Within LDA (VWN), TaW3 (No. 223) (remark: doubtful) is found to have a density of states N(E) averaged over approximately EF ± 0.2 eV of 0.689 states/eV per atom.
HfAuCd2 (F-43m) was studied in LDA, where its average volume per atom equals 18 Å³ per atom.
Within PBEsol, ZrAuAl2 (P4/mmm) is found to have a lowest Γ-point phonon frequency excluding acoustic modes (imaginary reported as negative) of 89.03 cm^-1, a phonon-limited basal-plane resistivity at 300 K of 16.21 micro-ohm cm, a c-axis electron-phonon resistivity at 300 K of 13.68 micro-ohm cm, an electron-phonon coupling constant λ of 0.331 and an electronic mean free path at T = 300 K of 9.398 nm.
Within r2SCAN, Cd4RbP2As (No. 166) (ε_biax = +1.5% in the (0001) plane) is found to have a cell parameter a of 4.474 angstrom, a cell length c of 36.73 angstrom, a ρ of 5.259 g cm⁻³, a ⟨dNN⟩ of 2.734 angstrom, a shortest P–X distance (X in the first shell) of 2.569 angstrom and a longest P–X distance (X = first-shell neighbor) of 2.621 angstrom.
As measured, AlAgO2 (3-layer polytype, R-3m) at ambient pressure has a highest zone-centre phonon of 711 cm⁻¹ (powder, Raman). Within r2SCAN, 3R-AlAgO2 (at 1.5 GPa) (remark: without LO-TO splitting) is found to have a highest Γ-point phonon frequency of 720 cm^-1.
ordered YOI0.75Br0.25 (No. 8) was studied in r²SCAN+D3(BJ), where its average electron effective mass equals 1.22 mₑ.
Within r²SCAN+D3(BJ)-ATM, 1T-TiS2 (under +3.38% shear between [11-20] and [1-100]) is found to have a density of states N(E) averaged over approximately EF ± 0.2 eV of 0.069 states/eV per atom, a strain energy per atom of 4.221 meV atom⁻¹ and a τ_shear of 2.069 GPa.
Within r²SCAN+D3(BJ), Th3Te3H3IBr2 (Cm) is found to have a mean Te-site bond distance (CN = 6) of 3.144 angstrom.
Al3Ga2P3Se3 (Pmm2) was studied in HSEsol, where its average electron effective mass equals 0.37 mₑ.
Within MACE-MPA-0 (machine-learned potential), BaAgGa3 (I4mm) (+0.8% biaxial strain in the (001) plane) is found to have an average volume per atom of 24 Å³ per atom.
Within optB88-vdW, Al3P2As (No. 44) (ε_biax = +1% in the (100) plane) is found to have an average volume per atom of 22 Å³ per atom.
Within rev-vdW-DF2, K2NiF4-type Ca2SiO4 (under +4.5% shear between [001] and [100]) (remark: without LO-TO splitting) is found to have a highest Γ-point phonon frequency of 736 cm^-1.